Computed values

- Ti₃SnS₈ [P4̄m2], 20 GPa: HSE06 (remark: doubtful: the step to a band edge, which was taken from another method's bands, may not hold here) calculated band gap 0.6 eV
- LaYCu₂Sb₄ [P4mm]: GGA-PBEsol density of states within about 0.2 eV of the Fermi level 0.309 states/eV per atom
- w-BN [P63mc]: HSE06@PBE calculated band gap 6.6 eV [experimental value: BN (h-BN, P63/mmc): band gap = 6.1 eV]
- monoclinic Cu₂SnS₃, -1.2% uniaxial strain parallel to [010]: PET-MAD-S 1.6 (machine-learned potential) volume 20 Å³ per atom [experimental value: unstrained Cu2SnS3 (Cc): volume = 20.06 Å³/atom (293 K, diffraction)]
- GeScSb3S7 [P3m1], -3% uniaxial strain along [0001]: LDA volume 21 Å³ per atom
- hexagonal WO₃ [P6/mmm]: LDA shear modulus (Hill average) 120.7 GPa, Young's modulus (Hill average) 299.6 GPa, elastic constant C11 405.2 GPa, elastic constant C12 93.00 GPa, elastic constant C13 31.80 GPa
- Nb2Si [Fm-3m]: LDA density of states within about 0.2 eV of the Fermi level 0.751 states/eV per atom, mean Fermi velocity 5.123 10⁵ m/s
- ordered Cd₀.₁₂₅Zn₀.₈₇₅Te [R3m], ε_biax = +1% in the (0001) plane: PET-OMAD-S (machine-learned potential) energy relative to the unstrained cell 1.642 meV/atom, mean in-plane stress, positive in tension 0.909 GPa
- In₂Ga₂AsP₃ [R3m]: MACE-MPA-0+D3(BJ) (machine-learned potential) energy of formation -0.2 eV per atom
- hexagonal-diamond Ge [P63/mmc], +3% uniaxial strain along [11-20]: Tersoff (force field) energy relative to the unstrained cell 8.886 meV/atom, uniaxial stress, positive in tension 4.171 GPa
- SrCaTa₂O₆ [I4̄2m], ε_biax = +3% in the (110) plane: MACE-MPA-0 (machine-learned potential) volume 14 Å³ per atom
- PtNi [P6̄m2]: LDA energy of formation 0.0 eV per atom [experimental value: PtNi (P4/mmm): formation enthalpy = -19 kJ/mol (298 K, calorimetry)]
- YSc₄AlN₆ [Cm]: PET-OMat-S (machine-learned potential) volume 12 Å³ per atom
- Ge₃Se₂S₄ [P1̄]: PET-OMAD-S+D3(BJ) (machine-learned potential) bulk modulus 48 GPa
- NbMnCoAl [F4̄3m], ε_biax = -0.5% in the (001) plane: LDA energy relative to the unstrained cell 0.853 meV/atom, mean in-plane stress, positive in tension -2.207 GPa
- ordered W₀.₅Mo₀.₅S₂ [Pm], ε_biax = +1.5% in the (001) plane: r²SCAN mean electron mass 0.58 electron masses